First-principles data

formula; symmetry; functional; volume [Å³/atom]; observed
monoclinic Ba3CrO6; C2/m; HSE06; 16; -
orthorhombic lanthanum dititanate (La2Ti2O7); Cmc21; r2SCAN; 13; La2Ti2O7 (P21): volume = 12.65 Å³/atom (diffraction)
EuCu2O4; I41/a; r2SCAN; 11; -
post-perovskite ferric oxide; Cmcm; r2SCAN+U; 10; Fe2O3 (R-3c): volume = 10.06 Å³/atom (diffraction)